Computed values

| Compound | Space group | Case | Functional | Remark | Result | lab value |
|---|---|---|---|---|---|---|
| Sc9Al3O2 | P-3m1 | - | DFT (r2SCAN) | doubtful: the average over energy may be far from the value at the Fermi level itself, and can even change the other way | density of states within about 0.4 eV of the Fermi energy 0.850 states/eV per atom | - |
| Al3HfRh8 | P3m1 | - | DFT (r2SCAN) | - | density of states within about 0.4 eV of the Fermi energy 0.794 states/eV per atom | - |
| Nb2Co2GeSi | Pmc2_1 | external pressure of 8 GPa | DFT (r2SCAN) | - | density of states within about 0.4 eV of the Fermi energy 0.474 states/eV per atom | - |
| FePtCuNi2 | Pm | ordered Pm structure with 47% unlike-atom pairs | DFT-PBEsol | - | density of states within about 0.4 eV of the Fermi energy 1.165 states/eV per atom; spin polarisation in the vicinity of the Fermi level -42.95 %; maximum local spin moment 2.706 μB | - |
| Fe8Pt6CoPd | P-1 | external pressure of 20 GPa | DFT (r2SCAN) | - | density of states within about 0.4 eV of the Fermi energy 0.502 states/eV per atom; spin polarisation in the vicinity of the Fermi level -50.12 %; maximum local spin moment 3.225 μB | - |
| Ta2Cr2AlC3 | P63/mmc | -0.5% biaxial strain in the (0001) plane | DFT (r2SCAN) | - | density of states within about 0.4 eV of the Fermi energy 0.233 states/eV per atom; spin polarisation in the vicinity of the Fermi level 5.10 %; maximum local spin moment 1.695 μB | - |
| Sr4Pd8Bi3Sb | Fmm2 | +1.5% biaxial strain in the (010) plane | hybrid DFT (HSE06) | - | density of states within about 0.4 eV of the Fermi energy 0.309 states/eV per atom; energy difference ΔE with respect to the unstrained lattice 3.291 meV atom⁻¹; direction-averaged in-plane stress σ_ip (positive for tension) 1.413 GPa | - |
| Ti3TaNb2GeSi2 | Imm2 | - | hybrid DFT (HSE06) | - | density of states within about 0.4 eV of the Fermi energy 0.557 states/eV per atom | - |
| Co2NiIr2Al5 | P-1 | ordered variant in P-1 | DFT-PBEsol | - | density of states within about 0.4 eV of the Fermi energy 0.430 states/eV per atom; energy difference ΔE with respect to the Cm ordered configuration -7.702 meV atom⁻¹ | - |
| Ta2V2Cr7WMo4 | I-42m | - | HLE17 | - | density of states within about 0.4 eV of the Fermi energy 0.791 states/eV per atom | - |
| MnAg3 | P4/mmm | shear strain of +3.6% between the [110] and [001] directions | SOGGA | - | density of states within about 0.4 eV of the Fermi energy 0.565 states/eV per atom; maximum local spin moment 4.033 μB | - |
| HfZr2TaSe8 | P2/m | - | r2SCAN+rVV10 | - | density of states within about 0.4 eV of the Fermi energy 0.290 states/eV per atom | - |
| Cu3Si2GeP6 | C2 | - | PBEsol+D3 | - | density of states within about 0.4 eV of the Fermi energy 0.323 states/eV per atom | - |
| Ag4TeSe2 | P1 | +1% uniaxial strain along [100] | DFT (r2SCAN) | - | density of states within about 0.4 eV of the Fermi energy 0.105 states/eV per atom | - |
| Sc6Zn6SnSi2 | C2/m | - | hybrid DFT (HSE06) | - | density of states within about 0.4 eV of the Fermi energy 0.512 states/eV per atom | - |
| ZrTa3C2 | C2/m | using the TiTa3C2 cell parameters | rev-vdW-DF2 | - | density of states within about 0.4 eV of the Fermi energy 0.480 states/eV per atom | - |
| Sn3Si3P8 | Pm | - | hybrid DFT (HSE06) | - | density of states within about 0.4 eV of the Fermi energy 0.081 states/eV per atom | - |
| VAu4 | C2/m | (001) in-plane biaxial strain of -2.4%, no out-of-plane cell relaxation | DFT (r2SCAN) | - | density of states within about 0.4 eV of the Fermi energy 0.464 states/eV per atom; maximum local spin moment 2.346 μB; energy difference ΔE with respect to the unstrained lattice 21.11 meV atom⁻¹; direction-averaged in-plane stress σ_ip (positive for tension) -8.896 GPa | unstrained VAu4 (I4/m): ordered moment 1 μB (for V, pulsed-field magnetization) |
| Mo2Ni3Au3 | Pmmn | - | DFT-PBEsol | - | density of states within about 0.4 eV of the Fermi energy 1.098 states/eV per atom | - |
| C4N5S3 | P-1 | (100) in-plane biaxial strain of +2%, no out-of-plane cell relaxation | rVV10 | - | density of states within about 0.4 eV of the Fermi energy 0.188 states/eV per atom; energy difference ΔE with respect to the unstrained lattice 1.579 meV atom⁻¹; direction-averaged in-plane stress σ_ip (positive for tension) 0.842 GPa | - |
| W2Ru4IrPt | C2 | Amm2 order | HISS | - | density of states within about 0.4 eV of the Fermi energy 0.267 states/eV per atom | - |
| SiP2 | Pa-3 | using the GeP2 cell parameters | hybrid DFT (HSE06) | - | density of states within about 0.4 eV of the Fermi energy 0.102 states/eV per atom | - |
| UIrGe2 | Immm | - | LDA (VWN) | - | density of states within about 0.4 eV of the Fermi energy 1.745 states/eV per atom; spin polarisation in the vicinity of the Fermi level 68.81 %; maximum local spin moment 1.810 μB | - |
| NiPtGe4 | P21212 | - | SCAN | - | density of states within about 0.4 eV of the Fermi energy 0.372 states/eV per atom | - |